Calculated properties

DFT-r2SCAN gives NaScBi2O6 (R3) a volume of 14.1 Å³ per atom.

DFT-PBEsol gives γ-O3W (+0.5% (010) biaxial strain) a volume of 13.8 Å³ per atom. Experimentally, unstrained O3W (P21/c) has a volume of 13.24 Å³/atom (diffraction).

MACE-MPA-0 (machine-learned potential) predicts that Ge2Ir5Ni2Si2 (P3m1) has a volume of 14.1 Å³ per atom.

MACE-MPA-0 (machine-learned potential) gives Nb2Ru3Ti2W (I4mm) a volume of 15.7 Å³ per atom.

DFT-PBEsol gives NiO6SeSr (P312) a volume of 12.3 Å³ per atom.

DFT-r2SCAN gives C4Ta4W (I4/m) a volume of 11.9 Å³ per atom.

rev-vdW-DF2 gives LuBr3 (P63/m) a volume of 31.6 Å³ per atom.

DFT-PBEsol predicts that BrCuEuS (P4/nmm) has a volume of 21.1 Å³ per atom.

PET-OMat-S (machine-learned potential) gives Al5Cu3 (C2/m) a volume of 14.3 Å³ per atom.

PET-OMat-S (machine-learned potential) predicts that Ca3Cl2Cu2O4 (I4/mmm) (-2% (100) biaxial strain) has a volume of 14.5 Å³ per atom.

MACE-MPA-0 (machine-learned potential) predicts that Na8Mo2N4SO3 (P1) (at 5 GPa) has a volume of 15.2 Å³ per atom.

DFT-PBEsol gives AlV3 (P4/mmm) a volume of 13.4 Å³ per atom.

PET-OMat-S (machine-learned potential) predicts that CrIr5 (P-62m) has a volume of 14.0 Å³ per atom.

DFT (LDA) predicts that CrSeS (P3m1) has a volume of 16.9 Å³ per atom.

PET-OMat-S (machine-learned potential) predicts that TlVS2O8 (C2/m) has a volume of 15.5 Å³ per atom.

DFT-r2SCAN gives Al2GaIn3N6 (P1) a volume of 13.0 Å³ per atom.